We ran PBEsol on Sc2GeS4 (Fd-3m) and found that its volume is 21.8 Å³/atom. When Nb6PdGa (P-3) is calculated with r2SCAN, the volume is 17.2 Å³/atom. When indium selenide iodide (InSeI) (P3m1) is calculated with optB88-vdW, the volume is 31.8 Å³/atom. In the lab, InSeI (I41/a) shows a volume of 36.45 Å³/atom (diffraction). We ran TM on PuTl3 (Pm-3m) and found that its volume is 25.6 Å³/atom. We ran r²SCAN-L on molybdenum diarsenide (MoAs2) (Cmc2_1) and found that its volume is 17.4 Å³/atom. As measured, MoAs2 (C2) has a volume of 16.77 Å³/atom (diffraction). When Zn6S2Te3Se (P1) (external pressure of 2 GPa) is calculated with Stillinger-Weber (force field), the volume is 24.1 Å³/atom. We ran r2SCAN on Ti2ZnN (P63/mmc) and found that its volume is 13.1 Å³/atom. We ran HSE06 on CsKTeSe (P3m1) and found that its volume is 45.2 Å³/atom. When SrMnIrAs2 (F222) is calculated with MACE-MPA-0 (machine-learned potential), the volume is 20.4 Å³/atom. When RbAlSe2O8 (P-3m1) (external pressure of 8 GPa) is calculated with r2SCAN, the volume is 13.4 Å³/atom. We ran r2SCAN on Ti3Pt4Bi4 (I-42m) ((100) plane strained biaxially by +2%) and found that its volume is 23.2 Å³/atom. When Cd8SeS3Te4 (Pm) (external pressure of 2 GPa) is calculated with HSE06, the volume is 29.5 Å³/atom. When HfCrNb2C4 (C2/m) (alternating spin-up and spin-down (001) planes) is calculated with PBEsol, the volume is 10.7 Å³/atom. We ran rev-vdW-DF2 on argentic fluoride (AgF2) (Immm) ((010) plane strained biaxially by +4.5%) and found that its volume is 14.6 Å³/atom. In experiments on unstrained AgF2 (Pbca), the volume is 13.59 Å³/atom (diffraction). We ran r2SCAN on Rh2CuNiAl2 (Fmm2) and found that its volume is 15.3 Å³/atom. We ran LDA on Co2NiGa (P4/mmm) and found that its volume is 10.8 Å³/atom. We ran AM05 on RbMgAuTe2 (Cmme) and found that its volume is 34.3 Å³/atom. When K2PdHg2Cl8 (C2/m) is calculated with PBEsol, the volume is 26.4 Å³/atom. We ran MACE-MPA-0 (machine-learned potential) on La2Fe17 (R-3m) and found that its volume is 14.3 Å³/atom. When La5AgS8 (I-4) ((100) plane strained biaxially by +1.6%) is calculated with HSE06, the volume is 24.0 Å³/atom. When PbHgSTe (R3m) (at 0.5 GPa) is calculated with PBEsol, the volume is 26.2 Å³/atom. When BiRuO3 (Pm-3m) is calculated with r2SCAN, the volume is 12.4 Å³/atom. We ran rev-vdW-DF2 on monochlorogermane (GeH3Cl) (Cmc2_1) (external pressure of 2 GPa) and found that its volume is 13.7 Å³/atom. We ran r²SCAN+D3(BJ) on C2H9N4O4P (Cc) (external pressure of 1 GPa) and found that its volume is 8.4 Å³/atom. As measured, C2H9N4O4P (Cc) at ambient pressure has a volume of 9.31 Å³/atom (293 K, diffraction).